Computed values

* CoGa35N36 (space group P3m1): r2SCAN meta-GGA E_form -0.62 eV atom⁻¹
* (010) ZnAlSbTe surface (space group Pmn2₁, no. 31): r2SCAN meta-GGA ionisation energy 4.96 eV
* CuCd2InSe4 (space group I-42m): r²SCAN+rVV10 elastic shear modulus 18 GPa, Young's modulus E 49 GPa
* CuMnO₃ (space group P1̄, no. 2): r2SCAN meta-GGA maximum atomic magnetic moment μ_max 2.43 μ_B, magnetisation μ0M 0.48 T, lowest energy among non-FM spin configurations, referenced to FM 15 meV per magnetic atom
* Gd3GaO6 (space group Cmc21): r2SCAN meta-GGA (remark: the magnetic order is undecided) maximum atomic magnetic moment μ_max 6.86 μ_B, magnetisation μ0M 0.00 T, lowest energy among non-FM spin configurations, referenced to FM -3 meV per magnetic atom
* Ti2TaMo2 (space group R-3m): r2SCAN meta-GGA (remark: the magnetic order is undecided) maximum atomic magnetic moment μ_max 0.12 μ_B, magnetisation μ0M 0.04 T, unsigned degree of spin polarisation at EF 3 %, lowest energy among non-FM spin configurations, referenced to FM 1 meV per magnetic atom
* half-Heusler LuPtSb (space group F-43m), (110) surface: the study of adsorption in BEEF-vdW (on RPBE's structures) σ_BEEF-vdW(ΔE_ads(O)) 0.44 eV, BEEF-vdW ensemble standard deviation of the OOH adsorption energy 0.45 eV, BEEF-vdW error estimate for the adsorption energy of O relative to that of OOH 0.24 eV
* Ba₄TiAs₄ (space group P4̄3n, no. 218), gap: HSE06, wavelength: 589, thickness: 500: r²SCAN+rVV10 with independent particles and HSE06's gap polarization anisotropy of the absorption onset 0.00 eV, α(589 nm) 24.73 per μm, photovoltaic efficiency limit for an absorber thickness of 500 nm 29.6 %, independent-particle electronic dielectric constant 8.54
* (010) Sr₂ReN₃ surface (space group C2/c, no. 15): r2SCAN meta-GGA work function 2.24 eV
* Hf₃ZnN (space group Cmcm, no. 63): the RPA on formation and cohesion (on r²SCAN's orbitals) formation energy E_f at the RPA level -0.86 eV atom⁻¹, RPA atomization energy per atom 5.84 eV atom⁻¹
* MnW₇Si₁₆O₄₈ (space group C2, no. 5): r²SCAN+U net spin moment 0.24 μB per atom
* Al₇C₃N₃ (space group P6₃mc, no. 186): r2SCAN meta-GGA density 3.09 g/cc, energy relative to the most stable decomposition products 71 meV per atom, cohesive energy Ec 5.60 eV atom⁻¹; vs experiment: density = 3.102 g/cm³ (X-ray density, X-ray diffraction)
* Rb₃Mo₁₅Se₁₇ (space group P6₃/m, no. 176): r2SCAN meta-GGA mean atomic volume 24.2 Å³ per atom; vs experiment: volume = 23.38 Å³/atom (diffraction)
* Mg₂₄Zn₈Te₃₁Se (space group R3m, no. 160): HSEsol theoretical VBM–CBM gap 2.69 eV
* AgMg₂GaTe₄ (space group I4̄2m, no. 121), Br interstitial: the study of a defect (r²SCAN+rVV10, against HSE06's band edges, with one trapped carrier's self-interaction removed) defect formation energy E_f (EF at midgap, most favorable chemical potentials) 2.29 eV, energy to form the interstitial from its elemental reservoir at a mid-gap Fermi level 0.71 eV
* ordered InSb₀.₅P₀.₅ (space group I4̄2d, no. 122), temperature: 300, bands: hse06, carriers: electrons, doping: 19: strained cells' levels (r²SCAN, without spin-orbit coupling) deformation potential constant E1 for electrons 6.8 eV
* SmHfF₇ (space group P2₁, no. 4): r2SCAN meta-GGA hole polaron level above the VBM 4.42 eV, self-trapped hole (STH) binding energy 2.04 eV, hole polaron hopping barrier 0.015 eV
* BaSrGdBiO₆ (space group P1̄, no. 2): r2SCAN meta-GGA elastic shear modulus 62 GPa, Young's modulus E 160 GPa
* BiIn₃S₂ (space group I4/mmm, no. 139): r²SCAN+rVV10 mean atomic volume 25.3 Å³ per atom
* NaAlTe₂ (space group I4/mcm, no. 140): the study of doping limits (r²SCAN+rVV10, against HSE06's band edges) n-type doping limit below the conduction band minimum 0.61 eV, p-type Fermi-level pinning energy above the valence-band maximum -0.32 eV
* Ca2AsI (space group R-3m): r2SCAN meta-GGA E_form -1.65 eV atom⁻¹
* scheelite LaNbO₄: HSE06 hybrid DFT net spin moment 0.00 μB per atom
* WC-type ZrS (space group P-6m2): r2SCAN meta-GGA E_form -1.86 eV atom⁻¹
* Cs₂Cd₂O₃ (space group P2₁/c, no. 14), neutral Cd vacancy defect: r2SCAN meta-GGA change in net magnetic moment per vacancy 0.00 μ_B
* Rb₂Te₃O₇ (space group P1̄, no. 2): r2SCAN meta-GGA E_form -1.34 eV atom⁻¹
* ZrNbN₂ (space group P4/mmm, no. 123): r²SCAN+rVV10 net spin moment 0.00 μB per atom
* ZnWN₂ (space group P6₃mc, no. 186): r²SCAN+rVV10 compression modulus 275 GPa
* Ca2Ga3 (space group Cmcm): r2SCAN meta-GGA surface energy γ of the lowest-energy face in its most stable termination 0.50 J m⁻², WF of the most easily formed facet in its most stable termination 2.79 eV
* ZnGaPS (space group Pmn2₁, no. 31): r2SCAN meta-GGA elastic shear modulus 45 GPa, Young's modulus E 115 GPa
* (101̄0) Y₂InS surface (space group P6₃/mmc, no. 194): r2SCAN meta-GGA (remark: on (10−10), next to Y) r2SCAN dissociative adsorption energy of NH₃ (adjacent fragments) -2.14 eV
* (001) BaSeO₃ surface (space group P2₁/m, no. 11): band alignment (HSE06, as a correction to r²SCAN+rVV10) (remark: about 0.3 eV more on a face of like energy) HSE06 min(CBO, VBO) vs. CdTe 0.54 eV, HSE06 hole injection barrier from CdTe at the lowest-energy surface 0.54 eV
* (111) Ti₇WAl₂₄ surface (space group P4/mmm, no. 123): r2SCAN meta-GGA surface energy 1.65 J m⁻²